formula & space group & theory & remark & result & expt. \\
\hline
SrTlF$_{5}$ & P4/mmm, No. 123 & r2SCAN & - & mass density 7.12 g/cm3; cohesive energy of the solid 4.14 eV per atom & - \\
CsLaMnSe3 & Cmcm & r2SCAN+rVV10 & - & formation energy per atom -1.7 eV per atom & - \\
RbLi2NiF6 & P-1 & r2SCAN+U & the magnetic order is undecided & net magnetization 0.1 Bohr magnetons per atom & - \\
V$_{2}$Cs$_{6}$Br$_{5}$F$_{7}$ & P4/mmm, No. 123 & r2SCAN+U & - & formation energy per atom -2.6 eV per atom & - \\
VTiLuB$_{6}$ & P$\bar{6}$m2, No. 187 & r2SCAN & - & atomic volume 9 Å3/atom & - \\
Ge$_{3}$VO$_{8}$ & Pmmm, No. 47 & r2SCAN & - & net magnetization 0.0 Bohr magnetons per atom & - \\
LaCa$_{4}$As$_{3}$ & I4/mcm, No. 140 & PBE & - & formation energy per atom -1.0 eV per atom & - \\
LaAuPb & P63mc & r2SCAN & - & occupied Au d-band width (central 80% of states) 1.24 eV & - \\
NaLi2MgAlS4 & P21 & r2SCANh & - & theoretical band gap 5.0 eV & - \\
VLiI$_{3}$ & R3c, No. 161 & r2SCAN+rVV10 & - & theoretical band gap 1.7 eV & - \\
TiHf$_{2}$N$_{4}$ & Fd$\bar{3}$m, No. 227 & HSE06 & - & theoretical band gap 1.6 eV & - \\
Co$_{4}$MgY & F$\bar{4}$3m, No. 216 & r2SCAN & - & maximum local magnetic moment 1.72 μ_B; magnetic polarization J 0.75 T; magnitude of the spin polarization at the Fermi level 65 %; FM stabilisation energy against the most favourable competing order 68 meV per magnetic atom & ordered moment = 1 μB (for Co, spontaneous magnetization per Co atom) \\
TlRbCs$_{2}$Br$_{6}$ & Fm$\bar{3}$m, No. 225 & r2SCAN+rVV10 & - & formation energy per atom -1.5 eV per atom & - \\
SnLiNaS$_{2}$ & P4/nmm, No. 129 & HSEsol & - & theoretical band gap 1.0 eV & - \\
SnCrCs$_{2}$Cl$_{6}$ & I4/mmm, No. 139 & r2SCAN+rVV10 & - & mass density 3.71 g/cm3; decomposition energy ΔE$_{d}$ (compound minus competing phases) 52 meV per atom; cohesive energy of the solid 3.45 eV per atom; density of states at the Fermi level 0.15 per eV per atom & - \\
BeB$_{2}$O$_{4}$ & Cc, No. 9 & HSE06 & - & static dielectric constant κ 6 & - \\
BeCuTl$_{2}$F$_{6}$ & C2/c, No. 15 & r2SCAN & - & net magnetization 0.1 Bohr magnetons per atom & - \\
FeNiAc$_{2}$O$_{6}$ & R$\bar{3}$, No. 148 & r2SCAN+U & - & atomic volume 12 Å3/atom & - \\
AuLi$_{3}$Na$_{2}$S$_{3}$ & Aem2, No. 39 & r2SCAN & - & atomic volume 18 Å3/atom & - \\
Be$_{4}$MnV & P$\bar{3}$m1, No. 164 & r2SCAN & - & net magnetization 0.0 Bohr magnetons per atom & - \\
rubidium germanium chloride (RbGeCl$_{3}$) & Pc, No. 7 & r2SCAN+rVV10 & - & net magnetization 0.0 Bohr magnetons per atom & - \\
LiH2PO4 & P21 & r2SCAN & - & formation energy per atom -1.9 eV per atom & LiH2PO4 (Pna21): formation enthalpy = -1586.6 kJ/mol (298 K) \\
In$_{2}$CaSe$_{4}$ & R$\bar{3}$m, No. 166 & HSE06 & - & atomic volume 31 Å3/atom & - \\
ScNaSe$_{2}$ & R$\bar{3}$m, No. 166 & r2SCAN+rVV10 & - & reaction energy for release of solid selenium 3.56 eV per Se atom; mass of selenium liberated in step 1 relative to initial sample mass 17.5 % & - \\